Computed values

We ran DFT (PBE) on Na5AgF6 (P2/m) (+2.4% [100] uniaxial strain, lateral dimensions fixed) and found that its electron effective mass is 0.70 m_e.
When EuSmAl2 (Pbcm) is calculated with PBE+U, the formation energy is -0.3 eV/atom.
When YScSi2O7 (C2) is calculated with rSCAN, the theoretical smallest direct gap is 5.524 eV.
We ran PET-OMat-S (machine-learned potential) on In3NPAs (P3m1) (remark: without LO-TO splitting) and found that its highest zone-center phonon is 460 cm-1.
We ran MACE-MPA-0 (machine-learned potential) on NiAs-type palladium antimonide (under biaxial strain of +4.5% in the (10-10) plane) and found that its lowest optical phonon at the zone centre (negative if imaginary) is 63.17 cm⁻¹.
We ran SevenNet-l3i5 (machine-learned potential) on MgCo6Ge6 (P6/mmm) (under biaxial strain of +0.5% in the (10-10) plane) and found that its energy relative to the unstrained cell is 0.618 meV/atom and its mean in-plane stress, positive in tension is 1.482 GPa.
As measured, unstrained SiC (F-43m) has a band gap of 2.3 eV. When 3C-silicon carbide (under biaxial strain of +1% in the (111) plane) is calculated with GW (G0W0 from PBE), the theoretical band gap is 2.1 eV.
When Cd2Mg6S5Se3 (P3m1) (under biaxial strain of -1.5% in the (0001) plane) is calculated with PBE+D3(BJ), the hole mass (harmonic mean over directions) is 0.442 m_e.
We ran MACE-MPA-0 (machine-learned potential) on AlB2-type hafnium diboride (P6/mmm) (under biaxial strain of +0.8% in the (0001) plane) and found that its energy relative to the unstrained cell is 2.149 meV/atom and its mean in-plane stress, positive in tension is 4.302 GPa.
When HfPtSiP (P4/nmm) is calculated with DFT-LDA, the density of states within about 0.2 eV of the Fermi level is 0.423 states/eV per atom.
We ran DFT (PBE) on Ti3CoB8 (P6/mmm) and found that its magnetic moment is 0.0 μB/atom.
When SiS2 (I-42d) is measured, the volume is 21.34 Å³/atom (diffraction). When SiS2 (silicon disulfide) (P4_2/mnm) is calculated with MACE-MPA-0 (machine-learned potential) (remark: doubtful: it relaxed to a cell whose proportions differ from the given one's by over 8%), the volume is 19 Å³/atom.
When B3 beryllium sulphide is calculated with DFT-LDA, the mean electronic relative permittivity is 5.388, the long-wavelength refractive index (mean over directions) is 2.321 and the birefringence (extraordinary less ordinary index) is 0.000.
Measurements on Co (P63/mmc) find a saturation moment per atom of 1.72 μB (extrapolated to 0 K). We ran DFT (PBEsol) on alpha-cobalt (P6_3/mmc) and found that its magnetic moment is 1.6 μB/atom.
We ran PBE+U on NiVAlO4 (Imma) and found that its formation energy is -2.5 eV/atom.
We ran GFN1-xTB (tight binding) on Al2PAs (P-4m2) (+5.4% shear strain between [100] and [001]) and found that its energy relative to the unstrained cell is 8.484 meV/atom and its shear stress is 2.346 GPa.
We ran DFT (PBEsol) on γ′-tetracobalt nitride (alternating spin-up and spin-down (111) planes) and found that its volume is 10 Å³/atom.
When Al4P3As (P-4m2) (+2.25% biaxial strain in the (001) plane, other dimensions held) is calculated with PET-OMat-S+D3(BJ) (machine-learned potential), the energy relative to the unstrained cell is 11.95 meV/atom and the mean in-plane stress, positive in tension is 3.893 GPa.
We ran RPBE on SnGeSi4O12 (C2) (-2.4% biaxial strain in the (001) plane, other dimensions held) (remark: doubtful) and found that its hole mass (harmonic mean over directions) is 3.810 m_e.
When YAlO3 (yttrium orthoaluminate) (R-3c) (at p = 2 GPa) is calculated with DFT (PBEsol), the theoretical smallest direct gap is 5.098 eV.
We ran DFT (PBE) on TaHfMoC3 (P3m1) and found that its formation energy is -0.5 eV/atom.
When Sn2Cu5Te7 (C2) (uniaxial [001] strain of -2%) is calculated with DFT (PBEsol), the theoretical band gap is 0.0 eV.
When Ni2InAl (P4/mmm) is calculated with MACE-MPA-0 (machine-learned potential), the elastic constant C44 is 85.36 GPa, the Poisson's ratio (Hill average) is 0.353, the longitudinal speed of sound in a polycrystal is 5.186 km/s, the transverse speed of sound in a polycrystal is 2.471 km/s and the elastic Debye temperature is 344.1 K.
When Cd3SSe2 (R3) (biaxially strained by +3% in the (0001) plane, cell otherwise fixed) is calculated with PBE+D3(BJ), the hole mass (harmonic mean over directions) is 0.194 m_e.
We ran DFT (PBEsol) on Ga2PN (P-4m2) (remark: without LO-TO splitting) and found that its highest zone-center phonon is 493 cm-1.
When a sheet of HfSSe is calculated with DFT-LDA (remark: doubtful), the ionization potential is 5.8 eV.
We ran PW91 on a sheet of GaSe (gallium(II) selenide) and found that its theoretical band gap is 2.1 eV.
When ordered Sn0.5Si0.5O2 (P2_1) (uniaxial [001] strain of +0.75%) is calculated with DFT (PBE), the volume is 19 Å³/atom.
When YAl4N5 (C2/m) is calculated with DFT (PBEsol), the static dielectric constant is 31.
We ran DFT (PBEsol) on GeTi2O6 (C2) and found that its volume is 17 Å³/atom.
We ran DFT-LDA on PtGeAs (F-43m) and found that its theoretical band gap is 0.0 eV.
When Ge (Fd-3m) is measured, the volume is 22.64 Å³/atom (298 K, diffraction). When hexagonal-diamond germanium is calculated with DFT (PBE), the volume is 25 Å³/atom.